monoclinic IrTb6Se5 (C2/m, monoclinic) | linear response in r2SCAN | electron-phonon coupling parameter λ_el-ph: 0.51
trigonal Nb2TiC3 (P-3m1, trigonal) | linear response in PBEsol | electron-phonon coupling parameter λ_el-ph: 0.59
tetragonal Ni2SmB2C (I4/mmm, tetragonal) | linear response in r2SCAN | electron-phonon coupling parameter λ_el-ph: 0.43
hexagonal BaGe3 (P6_3/mmc, hexagonal) | linear response in PBEsol | electron-phonon coupling parameter λ_el-ph: 0.90; vs expt.: electron–phonon coupling constant 0.71 (polycrystal, by McMillan's formula, McMillan formula)